Calculations on cubic PbZn3S4 (P-43m, no. 215) (fixed HgZn3S4 cell) with HSE06 yield a calculated Eg^dir of 2.414 eV.
Calculations on trigonal Li2HfI6 (P-31m, no. 162) with r2SCAN+D3(BJ) yield a calculated Eg^dir of 2.523 eV.
Calculations on hexagonal ZnMoN2 (P63/mmc, no. 194) ((10-10) plane strained biaxially by +1.5%) with TM yield a calculated Eg^dir of 1.430 eV.
With B1WC, we obtain for trigonal CdHg3Zn4Se8 (P3m1, no. 156) a calculated Eg^dir of 0.659 eV.
With r2SCAN+rVV10, we obtain for monoclinic CaN2Cl2 (C2/m, no. 12) (+2.4% equibiaxial strain in (001), other strain components zero) a calculated Eg^dir of 6.187 eV.
Calculations on KInC2O6 (R-3) (+1.6% biaxial strain in the (0001) plane, other dimensions held) with evGW0@r2SCAN yield a calculated Eg^dir of 7.380 eV.
Calculations on rhombohedral AlTe (R3m, no. 160) (under 3 GPa) with TASK yield a calculated Eg^dir of 3.162 eV.
Calculations on hexagonal LiIO3 (P63, no. 173) ((0001) plane strained biaxially by -0.8%) with r2SCAN yield a calculated Eg^dir of 4.337 eV.
With HSE06, we obtain for orthorhombic MgZn2O3 (Immm, no. 71) a calculated Eg^dir of 4.248 eV. In experiments on MgZn2O3 (alloy, P63mc), the band gap is 3.99 eV (film, optical transmission).
With B1WC, we obtain for orthorhombic Al3P2As (Imm2, no. 44) (+1.5% equibiaxial strain in (100), other strain components zero) a calculated Eg^dir of 2.311 eV.
Calculations on monoclinic Cu2CdSiS2Te2 (C2, no. 5) ([001] axis strained uniaxially by +2%) with HSE06 yield a calculated Eg^dir of 1.604 eV, a strain energy Es of 1.399 meV atom⁻¹ and a uniaxial stress σ (positive in tension) of 0.970 GPa.
With HSE06, we obtain for tetragonal Zn2SnO4 (I-42m, no. 121) a calculated Eg^dir of 2.764 eV.
With HSE06, we obtain for triclinic BaAu2SiTe3Se (P1, no. 1) ([100] axis strained uniaxially by -1.6%) a calculated Eg^dir of 1.347 eV, a strain energy Es of 0.684 meV atom⁻¹ and a uniaxial stress σ (positive in tension) of -0.410 GPa.
With HISS, we obtain for triclinic ZnIn3AsTe4 (P1, no. 1) (fixed ZnIn3AsSe4 cell) a calculated Eg^dir of 2.145 eV.
With HSE06+D3, we obtain for O1-NiO2 a calculated Eg^dir of 2.840 eV.
Calculations on monoclinic SrMgO4 (C2, no. 5) with r2SCAN+D3(BJ)-ATM yield a calculated Eg^dir of 4.050 eV.
With r2SCANh, we obtain for FrRbAg2Te2 (P-3m1) a calculated Eg^dir of 1.366 eV.
With HSE06, we obtain for Be4TeSe3 (Amm2) a calculated Eg^dir of 3.499 eV.
Calculations on Cd5SeTe4 (I-4m2) with PBEsol yield a calculated Eg^dir of 0.540 eV. Experimentally, Cd5SeTe4 (alloy, F-43m) has a band gap of 1.43 eV (photoluminescence).
Calculations on orthorhombic RuGa2 (Fddd, no. 70) (under 6 GPa) with MS2 yield a calculated Eg^dir of 1.171 eV.
Calculations on orthorhombic Pb2CdSnS4 (Pmm2, no. 25) with HISS yield a calculated Eg^dir of 0.288 eV.
With RS-DDH, we obtain for WZ AlAs ([0001] axis strained uniaxially by -1.2%) a calculated Eg^dir of 2.342 eV. In experiments on unstrained AlAs (F-43m), the smallest direct gap is 3.1 eV.
With HSE06, we obtain for cubic NaSrAlH6 (F-43m, no. 216) a calculated Eg^dir of 3.624 eV.
With r2SCAN, we obtain for La2HfZrO7 (Cm) (at 15 GPa) a calculated Eg^dir of 3.646 eV.